Simulation summary

PBE gives a (0001) film of CoCu2 (about 13 Å thick ({111} on the underlying cubic axes), with Au for the outermost Cu) a computed energy band gap of 0.00 eV.

Experiment gives bulk HgS (P3221) a band gap of 2.0 eV. HSE06 predicts that the (101̄0) surface of cinnabar (mercury sulfide) (space group P3₂21, trigonal) (8.3 Å film) has a computed energy band gap of 1.98 eV.

LAK gives Rb₄WSeO₆ (space group P3, trigonal) a computed energy band gap of 2.97 eV.

HSE06 gives the (11-20) surface of Zn4S3Se (space group P3m1) (9.6 Å film) a computed energy band gap of 3.47 eV.